Calculated properties

crystal; symmetry; case; lab value; functional; mean atomic volume [A^3/atom]
Na2LiInP2; P-4m2; -; -; DFT-PBE; 21.0
WN; P6_3/mmc; -; WN (P-6m2): volume 10.23 Å³/atom (diffraction); DFT-PBEsol; 10.0
La-123 (Ba2LaCu3O7); -; +1.5% biaxial strain in the (001) plane; -; DFT-PBE; 14.5
CrTeO6; P4mm; -; -; DFT-PBEsol; 12.9